With rSCAN, we obtain for Pb3F5Br (Cmc21) (at 4.5 GPa) a directionally averaged hole effective mass (harmonic mean) of 3.344 m₀. With LDA, we obtain for BaSrTi2O6 (Pmm2, orthorhombic) (+1.6% uniaxial strain along [001]) (remark: doubtful) a directionally averaged hole effective mass (harmonic mean) of 1.207 m₀. With MACE-MPA-0 (machine-learned potential), we obtain for K2NiO2 (I4/mmm) an incompressibility of 37 GPa. Calculations on ScHfMo2Ga2 (Amm2, orthorhombic) (+3% uniaxial strain along [010]) with PBEsol (remark: doubtful: the average over energy may be far from the value at the Fermi level itself, and can even change the other way) yield a near-Fermi-level density of states (DOS, window half-width ≈ 0.4 eV) of 0.723 states/eV per atom. With LDA, we obtain for Nb2Cr2CN (P4mm, tetragonal) a mean atomic volume of 10.9 Å³ per atom. Calculations on a sheet of MoSeTe with r2SCAN (remark: without LO-TO splitting) yield an ω_max(Γ) of 324 1/cm. Calculations on Ga4PAs3 (R3m) (-0.5% biaxial strain in the (0001) plane) with PET-OMat-S (machine-learned potential) yield an energy difference ΔE with respect to the unstrained lattice of 0.502 meV per atom and a mean in-plane stress (negative in compression) of -0.725 GPa. With LDA, we obtain for Bi4NO4Cl (C2/m, monoclinic) a directionally averaged hole effective mass (harmonic mean) of 0.798 m₀. Calculations on Ga2InB3N6 (R3) (at 3 GPa) with r2SCANh yield a calculated direct band gap of 2.995 eV. Calculations on ZrTaWC3 (P-3m1) (-2.4% uniaxial strain along [1-100]) with PBEsol yield a mean atomic volume of 11.1 Å³ per atom. Calculations on AlB2-type VB2 with PBEsol yield an E_form of -0.80 eV/atom. In the lab, VB2 (P6/mmm) shows a formation enthalpy of -212.1 kJ/mol (298 K, solute-solvent drop calorimetry). With LDA, we obtain for Ti6GaBSb (P-6, hexagonal) (at 12 GPa) a mean atomic volume of 14.1 Å³ per atom. Calculations on AuNiSn2 (P3m1, trigonal) with SCAN yield a near-Fermi-level density of states (DOS, window half-width ≈ 0.4 eV) of 0.390 states/eV per atom. With PBE, we obtain for Al3PAs2 (P3m1, trigonal) a C13 of 35.87 GPa, a C33 of 144.8 GPa, a C44 of 37.20 GPa, a VRH Poisson's ratio of 0.256, a Vickers hardness predicted by an empirical model of 6.360 GPa and a speed of sound (longitudinal, polycrystalline) of 6.327 km/s. With r2SCAN, we obtain for TlTi5S8 (C2/m, monoclinic) (-1.2% biaxial strain in the (001) plane) an a of 17.60 Å, a b of 3.390 Å, a unit-cell edge length c of 8.986 Å, a density ρ of 4.478 g cm⁻³, an average nearest-neighbor distance of 2.479 Å and a minimum first-shell distance around S of 2.382 Å. Calculations on NaIn2 (I4/mmm) with PBEsol yield a lowest optical phonon frequency at Γ (imaginary shown as negative) of 61.18 1/cm.